Within DFT (PBE), Cu3Bi3Sn2 [P4mm] (on the lattice of Cu3In3Sn2) (remark: doubtful) is found to have a density of states within about 0.2 eV of the Fermi level of 0.485 states/eV per atom.
Within revPBE, the Rh-Cu compound RhCu [P-6m2, no. 187] (biaxial ε_∥ = -1%, (0001) plane) (remark: doubtful) is found to have a net magnetic moment of 0.12 μB/atom.
Within DFT (PBE), C15 Al2Y (biaxial ε_∥ = +0.5%, (001) plane) is found to have a lowest optical phonon at the zone centre (negative if imaginary) of 153.4 cm⁻¹.
Within RPBE, BiSbSTe2 [Cm, no. 8] (remark: doubtful: it includes the strain energy of another functional's geometry) is found to have a formation energy of -0.14 eV/atom.
Within DFT (PBE), ordered Hf0.5Zr0.5O2 [Pc, no. 7] (+2.4% strain applied along the [010] axis) is found to have a volume of 11.6 Å³/atom.
Within DFT (LDA), Sn4AsF4Cl [Cm, no. 8] is found to have a volume of 19.4 Å³/atom.
cadmium mercury nickel oxide (CdHgNi4O8) [I-4m2, no. 119] was studied in PET-OMat-S (machine-learned potential), where its bulk modulus equals 121 GPa.
cobalt zinc oxide (CoZnO2) [P3m1, no. 156] (spin polarisation off) was studied in DFT (PBE), where its density of states within about 0.4 eV of the Fermi level equals 0.823 states/eV per atom.
Within DFT (LDA), ordered Zr0.5Ti0.5N [P2/m, no. 10] (-1.2% strain applied along the [001] axis) is found to have a density of states within about 0.4 eV of the Fermi level of 0.369 states/eV per atom.
Within MACE-MPA-0 (machine-learned potential), manganese tin titanium oxide (Mn2SnTiO6) [R3, no. 146] is found to have a lowest optical phonon at the zone centre (negative if imaginary) of 136.9 cm⁻¹.
Within PET-MAD-S 1.6 (machine-learned potential), yttrium indium gallium nitride (YInGa2N4) [Pmmm, no. 47] is found to have a volume of 11.7 Å³/atom.
Within HSE06@PBE, antifluorite Na2Te (+2.4% strain applied along the [111] axis) is found to have a theoretical smallest direct gap of 2.647 eV.
Within r²SCAN+D3(BJ)-ATM, sodium lithium gallium selenide (NaLiGa2Se4) [C222_1, no. 20] (+1% strain applied along the [010] axis) is found to have a theoretical smallest direct gap of 2.433 eV.
FeAgC2O6 [R-3, no. 148] (-1% strain applied along the [0001] axis) was studied in DFT (PBE) (remark: not the ground state), where its theoretical band gap equals 0.33 eV.
3C-SiC [F-43m, no. 216] (biaxial ε_∥ = +1%, (001) plane) was studied in PBEsol+D3, where its volume equals 10.5 Å³/atom. Experimentally, unstrained SiC (F-43m) has a volume of 10.35 Å³/atom (diffraction).
Within DFT (r2SCAN), CdLu2S4 thiospinel is found to have a lattice constant a of 11.08 Å, a density of 5.774 g/cm³, a mean distance to the nearest neighbour of 2.591 Å, a shortest distance from Lu to its first shell of neighbours of 2.681 Å and a longest distance from Lu to its first shell of neighbours of 2.681 Å. In the lab, CdLu2S4 (Fd-3m) shows a = 11.045 Å (spinel) and a density of 5.85 g/cm³ (spinel).